DFT results

crystal  symmetry  system  functional  V/N [Å³ per atom]  expt.
CuAu-ordered In₀.₅Ga₀.₅P  P4̄m2  -  GFN1-xTB (tight binding)  24  -
anti-Ruddlesden-Popper Ba₄Sb₂O  I4/mmm  uniaxial [110] strain of -1.5%  DFT-r2SCAN  36  unstrained Ba4Sb2O (I4/mmm): volume 33.55 Å³/atom (diffraction)
Cd₂Sn₂SSe₃  R3m  -  PET-MAD-S 1.6 (machine-learned potential)  24  -
Ag  Im-3m  -  DFT-r2SCAN  17  Ag (Fm-3m): volume 17.05 Å³/atom (293 K, diffraction)
Zr₃Al₃C₅  P6₃/mmc  -  r2SCAN+SOC  12  -
K₂TaNbO₆  P4mm  -  vdW-DF-C09  13  -
Cd₃S₂Se  I4̄m2  -  Stillinger-Weber (force field)  26  -
NiAs-type MoN  P63/mmc  +4.5% uniaxial strain along [11-20]  DFT-PBEsol  10  unstrained MoN (P63mc): volume 10.01 Å³/atom (diffraction)
cubic perovskite SrCoO₃  Pm3̄m  ε_biax = +0.5% in the (001) plane  PET-OMat-S (machine-learned potential)  12  unstrained SrCoO3 (Pm-3m): volume 11.23 Å³/atom (diffraction)
NaMoO₂  R3̄m  -  DFT (LDA)  10  -
YInAl₂O₆  R32  ε_biax = -2% in the (0001) plane  DFT-PBE  10  -
GaMgInO₄  R3m  -  DFT (LDA)  11  -